Compound, Symmetry, Method, Formation energy per atom [eV atom⁻¹], lab value
Mo3Si, Pm-3n, RPBE on r2SCAN geometries, -0.31, "formation enthalpy -116.5 kJ/mol, or -0.3019 eV/atom (cubic)"
HfB2, P6/mmm, RPBE on rescaled r2SCAN geometries, -0.98, "formation enthalpy -323.3 kJ/mol (298 K, Langmuir evaporation near 2600 K)"
Nb4N3, I4/mmm, r²SCAN, -1.14, -